{"formula": "Ga6 Ni1 Sr1", "sg": "P4/mmm, #123", "xc": "PBEsol+DMFT", "largest lasting moment of a d shell in the paramagnet [μB]": 0.028, "largest instantaneous moment of a d shell [μB]": 0.960, "mass enhancement of the quasiparticles": 1.037}
{"formula": "HfTiAsSb", "sg": "P63mc", "xc": "optB88-vdW", "density of states within about 0.4 eV of the Fermi level [states/eV per atom]": 0.699}
{"formula": "Au1 Ce4 In2 Pt3", "sg": "Amm2, #38", "xc": "DFT (PBEsol)", "remark": "without LO-TO splitting", "highest zone-center phonon [cm⁻¹]": 160}
{"formula": "GaAlBP3", "sg": "Cm", "xc": "DFT (PBEsol)", "hole mass (harmonic mean over directions) [m_e]": 0.283, "shear modulus (Hill average) [GPa]": 66.23, "Young's modulus (Hill average) [GPa]": 163.9, "Poisson's ratio (Hill average)": 0.237, "Vickers hardness (empirical estimate) [GPa]": 10.00}
{"formula": "Cd2HgZnS4", "sg": "Pm", "xc": "MACE-MPA-0 (machine-learned potential)", "formation energy [eV per atom]": -0.54}
{"formula": "Ag2 As1 S4 Sc1", "sg": "P2/m, #10", "xc": "DFT (PBEsol)", "formation energy [eV per atom]": -0.65}
{"formula": "Ag1 Bi2 La1 Li2", "sg": "P-3m1, #164", "xc": "HSE06 hybrid DFT", "remark": "doubtful: it includes the strain energy of another functional's geometry", "formation energy [eV per atom]": -0.72}
{"formula": "BiSe2 (bismuth diselenide)", "sg": "C2/m, #12", "xc": "r2SCAN+D3(BJ)", "calculated band gap [eV]": 0.96}
{"formula": "Br1 Cd2 Cl3 O4 Pb4", "sg": "P1, #1", "case": "+1.5% equibiaxial strain in (010)", "xc": "r2SCAN+rVV10", "electron effective mass [electron masses]": 0.48}
{"formula": "CuAsN2", "sg": "P1", "xc": "r2SCAN meta-GGA", "reflectance at 589 nm [%]": 20.17, "refractive index at 589 nm": 1.803, "extinction coefficient at 589 nm": 1.085, "refractive index at 193 nm": 2.168, "extinction coefficient at 193 nm": 1.272}
{"formula": "Ag2InGaSeTe3", "sg": "Cm", "case": "Cm order with 50% unlike pairs", "xc": "r2SCAN meta-GGA", "density [g/cm³]": 5.786, "mean distance to the nearest neighbour [Å]": 2.606, "lattice constant a [Å]": 12.32, "lattice constant b [Å]": 8.982, "lattice constant c [Å]": 8.942, "β of the conventional cell [°]": 90.63}
{"formula": "In2 Ir2 Ni1 Si1 Ti3", "sg": "Ama2, #40", "xc": "SevenNet-0 (machine-learned potential)", "formation energy [eV per atom]": -0.59}
{"formula": "Y2PdAg", "sg": "Fm-3m", "xc": "r2SCAN meta-GGA", "density of states within about 0.2 eV of the Fermi level [states/eV per atom]": 0.674, "mean Fermi velocity [10⁵ m/s]": 5.708, "shear modulus (Hill average) [GPa]": 29.07, "Young's modulus (Hill average) [GPa]": 78.20, "elastic constant C11 [GPa]": 122.4, "elastic constant C12 [GPa]": 64.91}
{"formula": "C2H6IN", "sg": "Pbca, #61", "xc": "DFT-LDA", "calculated band gap [eV]": 1.86}
{"formula": "RuPt2CoGe2", "sg": "P-6m2", "xc": "MACE-MPA-0 (machine-learned potential)", "bulk modulus [GPa]": 205}
{"formula": "Pd9 Re2 Zr1", "sg": "P4/mmm, #123", "xc": "DFT (PBEsol)", "density [g/cm³]": 13.19, "mean distance to the nearest neighbour [Å]": 2.737, "lattice constant a [Å]": 3.907, "lattice constant c [Å]": 11.72, "mean distance from the Re site to its 12 nearest neighbours [Å]": 2.749}
{"formula": "Cd1 Pb2 Sn1 Te4", "sg": "P2/m, #10", "xc": "SevenNet-l3i5 (machine-learned potential)", "volume [Å³ per atom]": 33.0}
{"formula": "Ga3B3P2Sb4", "sg": "Cm", "xc": "r2SCAN meta-GGA", "formation energy [eV per atom]": 0.02}
{"formula": "LiScO2 (lithium scandate)", "sg": "R-3m, #166", "xc": "r2SCAN+D3(BJ)", "lowest optical phonon at the zone centre (negative if imaginary) [cm⁻¹]": -145.7, "mean electronic relative permittivity": 3.456, "long-wavelength refractive index (mean over directions)": 1.859, "birefringence (extraordinary less ordinary index)": -0.271}
{"formula": "Pu2O2S (plutonium(III) oxysulfide)", "sg": "P-3m1, #164", "case": "+0.8% [0001] uniaxial strain", "xc": "optPBE-vdW", "magnetic moment [μB per atom]": 2.00}
{"formula": "LiMgBN2", "sg": "I-4m2", "xc": "r2SCAN+rVV10", "hole mass (harmonic mean over directions) [m_e]": 1.172}
{"formula": "Ga5As4Sb", "sg": "R-3m", "case": "on the lattice of In5As4Sb", "xc": "MS-B86bl", "remark": "doubtful", "density of states within about 0.2 eV of the Fermi level [states/eV per atom]": 0.426}
{"formula": "Hf3Zr2TiAg6", "sg": "Cmm2", "xc": "DFT (PBEsol)", "formation energy [eV per atom]": -0.13}
{"formula": "SnSe2", "sg": "I4/mcm", "xc": "DFT-LDA", "formation energy [eV per atom]": -0.24, "measured": "SnSe2 (P-3m1): formation enthalpy = -124.7 kJ/mol (298 K)"}
{"formula": "Br1 Cl1 Ge1", "sg": "C2/m, #12", "xc": "DFT-LDA", "remark": "doubtful: it relaxed to a cell whose proportions differ from the given one's by over 8%", "electron effective mass [electron masses]": 0.40}
{"formula": "MgZn2Cl6", "sg": "C2/m", "xc": "r2SCAN meta-GGA", "remark": "doubtful: it includes the strain energy of another functional's geometry", "formation energy [eV per atom]": -1.61}
{"formula": "Mn3 Nb1 Zn8", "sg": "P3m1, #156", "case": "at 10 GPa", "xc": "r2SCAN meta-GGA", "magnetic moment [μB per atom]": 0.73}
{"formula": "Al4 Co2 Cu1 Ni1", "sg": "R-3m, #166", "xc": "HSE06 hybrid DFT", "remark": "doubtful: it includes the strain energy of another functional's geometry", "formation energy [eV per atom]": -0.39}
{"formula": "Hf3Fe", "sg": "Cmcm", "xc": "r2SCAN meta-GGA", "longest distance from Hf to its first shell of neighbours [Å]": 2.594}
{"formula": "IrGe", "sg": "Pnma", "case": "at 12 GPa", "xc": "WC", "volume [Å³ per atom]": 14.7, "measured": "IrGe (Pnma) at ambient pressure: volume = 15.37 Å³/atom (diffraction)"}
{"formula": "Na1 P1 Rb2", "sg": "P63/mmc, #194", "xc": "vdW-DF3-opt2", "calculated band gap [eV]": 0.23}
{"formula": "Ge3Si6C", "sg": "R3m", "xc": "GFN1-xTB (tight binding)", "volume [Å³ per atom]": 20.3}